DFT results

When hexagonal MoP (-1.5% uniaxial strain along [11-20]) is calculated with r2SCAN meta-GGA, the volume is 14.3 Å³/atom. Measurements on unstrained MoP (P-6m2) find a volume of 14.35 Å³/atom (diffraction).

When wurtzite CdS (P63mc) (at 3 GPa) is calculated with DFT (PBEsol), the volume is 23.8 Å³/atom. Experiment gives CdS (P63mc) at ambient pressure a volume of 25.12 Å³/atom (diffraction).

When NaLi3 (Fm-3m) is calculated with DFT (PBEsol), the volume is 24.3 Å³/atom.

When rock-salt PbSe (Fm-3m) is calculated with DFT-LDA, the volume is 27.5 Å³/atom. When it is measured, the volume is 28.45 Å³/atom (120 K, diffraction).

We ran DFT (PBEsol) on CsCl-type CsI (Pm-3m) and found that its volume is 45.7 Å³/atom. In the lab, it shows a volume of 47.62 Å³/atom (diffraction).

We ran MS2 on c-BAs and found that its volume is 13.6 Å³/atom. Measurements on it find a volume of 13.63 Å³/atom (diffraction).

We ran PET-MAD-S 1.6+D3(BJ) (machine-learned potential) on beta-Li3N (P63/mmc) and found that its volume is 8.1 Å³/atom. In experiments on Li3N (P6/mmm), the volume is 11.36 Å³/atom (diffraction).

We ran MS2 on cubic SrF2 (Fm-3m) (at 3 GPa) and found that its volume is 15.7 Å³/atom. In the lab, SrF2 (Fm-3m) at ambient pressure shows a volume of 16.26 Å³/atom (diffraction).